Simulation summary

Within SCAN, η-AuSn4 in Ccce, #68 (with the lattice vectors of CuSn4) is found to have a density of states N(E) averaged over approximately E_F ± 0.2 eV of 0.390 states/eV per atom. Ge3Cl8 in P21/c, #14 (-0.8% [010] uniaxial strain) was studied in rev-vdW-DF2, where its orientationally averaged effective hole mass (harmonic average) equals 1.414 m_e, its strain energy equals 0.198 meV atom⁻¹ and its σ_uniaxial (tensile > 0) equals -0.311 GPa. Hf2Ta3WC6 (hafnium tantalum tungsten carbide) in Cm, #8 was studied in DFT (PBE), where its computed VBM–CBM gap equals 0.00 eV. Within DFT (PBEsol), NaLiTaNbO6 in R3, #146 (+1.5% (0001) biaxial strain, out-of-plane dimension fixed) is found to have an orientationally averaged effective hole mass (harmonic average) of 2.621 m_e, a strain energy of 3.202 meV atom⁻¹ and a mean in-plane stress σ_∥ (positive = tensile) of 3.352 GPa. Within r2SCAN meta-GGA, K2TiF6 in P-3m1 is found to have a V/N of 14.3 Å3/atom. Measurements on it find a volume of 14.63 Å³/atom (diffraction). Within PET-MAD-S 1.6 (machine-learned potential), HfZr2N3 (hafnium zirconium nitride) in P-3m1, #164 is found to have a bulk modulus K of 212 GPa. Within DFT (PBEsol), AgAuSn intermetallic in I4/mmm, #139 (+1.5% [110] uniaxial strain) is found to have a mean strain normal to the load axis of -0.430 %. Within DFT (PBE), Ta2C (tantalum carbide) in Fd-3m, #227 (remark: doubtful: the average over energy may be far from the value at the Fermi level itself, and can even change the other way) is found to have a density of states N(E) averaged over approximately E_F ± 0.4 eV of 0.672 states/eV per atom. Within SevenNet-0 (machine-learned potential), Ba2ZrPbO6 (barium zirconium lead oxide) in P4/mmm, #123 (-1% [001] uniaxial strain) is found to have a V/N of 15.8 Å3/atom. Within DFT (PBEsol), BaSrTi2S6 in P-6m2 is found to have a density of states N(E) averaged over approximately E_F ± 0.2 eV of 0.240 states/eV per atom. PdCu5Sn2 intermetallic in Pmm2, #25 was studied in PET-OMat-S (machine-learned potential), where its bulk modulus K equals 109 GPa. Within DFT (PBE), wurtzite CdTe in P63mc is found to have an orientationally averaged effective hole mass (harmonic average) of 0.166 m_e. When CdTe (zincblende, F-43m) is measured, the hole mass is 0.66 m_e (77 K).